AM05 gives iron(II) chloride (FeCl<sub>2</sub>) (space group P4<sub>2</sub>/mnm, no. 136) (remark: not the ground state) a volume of 19.9 Å3/atom. Experiment gives FeCl2 (R-3m) a volume of 21.91 Å³/atom (diffraction).
GFN1-xTB (tight binding) gives InGaN<sub>2</sub> (space group P3m1, no. 156) a volume of 15.0 Å3/atom.
PBE+U gives Eu<sub>2</sub>SrGe<sub>3</sub>O<sub>9</sub> (space group C2/c, no. 15) a volume of 16.6 Å3/atom.
DFT (PBEsol) gives GeSi<sub>9</sub>C<sub>4</sub> (space group Cm, no. 8) a volume of 14.0 Å3/atom.